First-principles data

Fe2As2N3Br3 [#1] | rVV10 | atomic volume 22.2 Å^3/atom
LaAlF6 [Fm-3m], +1% uniaxial strain along [110] | rSCAN | atomic volume 17.6 Å^3/atom
BaAlO3 [Pm-3m] | MACE-MPA-0 (machine-learned potential) | atomic volume 12.4 Å^3/atom
CsTcI6 [R-3m] | DFT-LDA | atomic volume 39.7 Å^3/atom
Pd2CuSn [#225], at 4 GPa | r²SCAN+SOC | atomic volume 15.0 Å^3/atom
CBrF3 [#36] | optB88-vdW | atomic volume 16.1 Å^3/atom [measured: CBrF3 (P21/c): volume 17.63 Å³/atom (2 K, diffraction)]
SrIn6Zn4 [P-6m2] | r2SCAN meta-GGA | atomic volume 22.9 Å^3/atom
TaCoNi2 [#59] | r2SCAN meta-GGA | atomic volume 11.9 Å^3/atom
Pb2GeMgTe4 [#65] | DFT (PBEsol) | atomic volume 29.9 Å^3/atom
LaCoZn6 [#123] | PET-OMat-S (machine-learned potential) (remark: not the ground state) | atomic volume 18.1 Å^3/atom
Cu3Co4Si [#139] | DFT-LDA | atomic volume 10.4 Å^3/atom
ScSn2N3 [#164] | DFT (PBEsol) | atomic volume 13.1 Å^3/atom